crystal	symmetry	system	method	result	lab value
SiO2	C2	+1.5% [100] uniaxial strain, lateral dimensions fixed	PBE0	calculated smallest valence-to-conduction band gap at the same k-point 8.260 eV	unstrained SiO2 (P42/mnm): optical gap 8.75 eV (single crystal, 290 K, optical absorption threshold)
TaLi3O4	C2/m	-	HSE06	calculated smallest valence-to-conduction band gap at the same k-point 3.881 eV	TaLi3O4 (alloy, Fm-3m): smallest direct gap 4.95 eV (diffuse reflectance)
Ag3LiNa2C6	R32	+0.75% uniaxial deformation along [11-20]	DD-RSH-CAM	calculated smallest valence-to-conduction band gap at the same k-point 4.794 eV	-
kesterite-type ZnAg2GeS4	-	-	HSE12	calculated smallest valence-to-conduction band gap at the same k-point 2.517 eV	ZnAg2GeS4 (tetragonal, I-42m): band gap 2.5 eV
In2BP3	I-4m2	-1% (001) biaxial strain	HSE06	calculated smallest valence-to-conduction band gap at the same k-point 1.124 eV	-
Al2GaInN4	Pmm2	-	GAM	calculated smallest valence-to-conduction band gap at the same k-point 1.742 eV	-
YSO	Cmce	-	r²SCAN	calculated smallest valence-to-conduction band gap at the same k-point 2.422 eV	-
PoO2	Fm-3m	(001)-plane biaxial strain: +3%, cell clamped out of plane	HISS+SOC	calculated smallest valence-to-conduction band gap at the same k-point 3.748 eV; E(ε) − E(0) 34.48 meV atom⁻¹; average in-plane stress (tensile positive) 13.08 GPa	-
ScRbO2	P6_3/mmc	under an applied pressure of 3 GPa	PBEsol	calculated smallest valence-to-conduction band gap at the same k-point 3.872 eV	-
SiC	P4_2/mnm	-3% [100] uniaxial strain, lateral dimensions fixed	PBE0	calculated smallest valence-to-conduction band gap at the same k-point 4.268 eV	unstrained SiC (3C, F-43m): smallest direct gap 6.0 eV (298 K)
AlGa3P2Sb2	Cmm2	-	WC	calculated smallest valence-to-conduction band gap at the same k-point 0.291 eV	-
HgCd2Mg2Te5	R3m	(0001)-plane biaxial strain: -3.6%, cell clamped out of plane	TASK	calculated smallest valence-to-conduction band gap at the same k-point 1.556 eV	-
Al2InAs3	Imm2	-	WC	calculated smallest valence-to-conduction band gap at the same k-point 0.982 eV	-
paratellurite (TeO2)	-	(110)-plane biaxial strain: -3%, cell clamped out of plane	HSE06	calculated smallest valence-to-conduction band gap at the same k-point 4.135 eV	unstrained TeO2 (alpha-TeO2 (paratellurite), P41212): smallest direct gap 3.79 eV (powder, diffuse reflectance spectroscopy)
Rb2KIrO6	Fm-3m	-	evGW0@PBEsol	calculated smallest valence-to-conduction band gap at the same k-point 2.206 eV; optical transition energy (median) 3.784 eV	-
γ-Y2Si2O7	P21/c	-	HSE06	calculated smallest valence-to-conduction band gap at the same k-point 6.795 eV	-